* cubic MnPd (space group Pm-3m, No. 221), fixed HgMn cell: SCAN net magnetic moment μ 0.00 μB/atom
* CuAu-I ordered GaInAs2, (001)-plane biaxial strain: -1.5%: DFT (PBE) strain energy 3.300 meV atom⁻¹, mean in-plane stress σ∥ (positive = tensile) -1.313 GPa
* CsMn2P2 (space group I4/mmm): DFT (PBEsol) net magnetic moment μ 0.71 μB/atom
* tetragonal NiPt2Fe3 (space group P4/mmm, No. 123): DFT-LDA (remark: not the ground state) net magnetic moment μ 1.66 μB/atom
* orthorhombic AlCuAgPt (space group Pmmm, No. 47): DFT (PBEsol) bulk modulus B0 171 GPa
* trigonal Ge2SbScTe5 (space group P3m1, No. 156), +2% uniaxial strain parallel to [1-100]: rev-vdW-DF2 (remark: doubtful) electron effective mass 0.16 mₑ
* orthorhombic ZnMgO2 (space group Pmn2_1, No. 31), (001)-plane biaxial strain: -1%: HSE06@PBE calculated lowest direct band-gap energy E_dir 3.545 eV; vs measured: ZnMgO2 (alloy, P63mc): band gap 4.5 eV (film)
* alpha-PbO2-type SnO2: PET-MAD-S 1.6 (machine-learned potential) mean atomic volume 11.9 A^3/atom; vs measured: SnO2 (P42/mnm): volume 11.92 Å³/atom (diffraction)
* monoclinic GeHf2N4 (space group Pm, No. 6): DFT (PBEsol) (remark: doubtful) electron effective mass 0.40 mₑ
* GeSi7 (space group Pm), +3% shear strain between [010] and [100]: Tersoff (force field) (remark: without LO-TO splitting) highest Γ-point phonon frequency 533 cm-1
* L12 InPt3: DFT (PBE) mean atomic volume 16.7 A^3/atom; vs measured: volume 15.86 Å³/atom (diffraction)
* cubic BiAuCu2 (space group F-43m, No. 216): PET-MAD-S 1.6 (machine-learned potential) formation enthalpy 0.31 eV per atom
* trigonal Mo3Ti2NbN6 (space group P3m1, No. 156), P = 7.5 GPa: r2SCAN meta-GGA mean atomic volume 9.7 A^3/atom
* hexagonal Pb2La (space group P6/mmm, No. 191): PW91 (remark: doubtful) average Fermi velocity 4.844 10⁵ m/s
* Y2AgO4 (space group I4/mmm): DFT (PBE) (remark: doubtful) density of states within about 0.2 eV of the Fermi energy 0.074 states/eV per atom
* orthorhombic NbScSi2 (space group Pmn2_1, No. 31), (010)-plane biaxial strain: +2.4%: PET-MAD-S 1.6 (machine-learned potential) minimum optical phonon frequency ω_min at the Γ point (imaginary modes negative) 131.3 cm-1
* Sc3InGaN5 (space group R3m): DFT (PBE) formation enthalpy -1.04 eV per atom
* trigonal Zn5MgO6 (space group P31m, No. 157), (10-10)-plane biaxial strain: +2%: DFT (PBE) mean atomic volume 12.6 A^3/atom
* rhombohedral OsNbLi2O6 (space group R3, No. 146): SevenNet-0 (machine-learned potential) shear modulus (VRH average) 64.72 GPa, E_Hill 163.5 GPa, single-crystal elastic constant C11 187.3 GPa, single-crystal elastic constant C12 55.34 GPa, single-crystal elastic constant C13 88.69 GPa, single-crystal elastic constant C33 202.3 GPa
* rhombohedral ScNaF4 (space group R-3m, No. 166): HSE06 hybrid DFT calculated lowest direct band-gap energy E_dir 8.661 eV
* 3R-WS2 (space group R3m), -2% biaxial strain in the (10-10) plane: PBE+D3(BJ) (remark: without LO-TO splitting) highest Γ-point phonon frequency 436 cm-1; vs measured: WS2 (P63/mmc): highest zone-centre phonon 438 cm⁻¹ (at 300 K, by infrared reflectance, on a pressed pellet)
* trigonal Ga3InSe3S (space group P3m1, No. 156): PBE0@PBE calculated Eg 1.97 eV
* L12 ZnPt3: MS2 (remark: doubtful) average Fermi velocity 4.405 10⁵ m/s
* monoclinic In4YN5 (space group C2/m, No. 12): r2SCAN meta-GGA minimum optical phonon frequency ω_min at the Γ point (imaginary modes negative) 114.5 cm-1
* LiH (space group Fm-3m), +2% biaxial strain in the (001) plane, other dimensions held: DFT (PBE) calculated lowest direct band-gap energy E_dir 2.962 eV
* cubic perovskite PbGeO3: PET-OMAD-S (machine-learned potential) (remark: without LO-TO splitting) highest Γ-point phonon frequency 542 cm-1
* orthorhombic Ga3PAs2 (space group Pmn2_1, No. 31): DFT (PBEsol) mean atomic volume 21.8 A^3/atom
* HfZr3O8 (space group P-4m2), +1.5% biaxial strain in the (001) plane: DFT (PBE) a-axis lattice constant 3.671 Å, lattice parameter c 10.48 Å, crystal density 6.819 g/cm3, average distance from each atom to its closest neighbor 2.091 Å, minimum first-shell distance around O 2.088 Å, longest O bond length in the first coordination shell 2.093 Å
* monoclinic Ti3HfSi4 (space group Pm, No. 6), (001)-plane biaxial strain: -1%: DFT (PBEsol) mean atomic volume 14.9 A^3/atom
* WMoO6 (space group P4/nmm): DFT (PBE) a-axis lattice constant 5.329 Å, lattice parameter c 8.149 Å, crystal density 5.392 g/cm3, average distance from each atom to its closest neighbor 1.823 Å
* tetragonal TiTaO4 (space group P-42_1m, No. 113): PET-OMat-S (machine-learned potential) shear modulus (VRH average) 90.24 GPa, E_Hill 236.2 GPa, single-crystal elastic constant C11 264.6 GPa, single-crystal elastic constant C12 199.0 GPa, single-crystal elastic constant C13 141.8 GPa, single-crystal elastic constant C33 356.6 GPa
* tetragonal SbSe3 (space group P4/mmm, No. 123), [001]–[100] shear strain: +1.8%: PET-OMat-S (machine-learned potential) strain energy 0.194 meV atom⁻¹, τ 0.135 GPa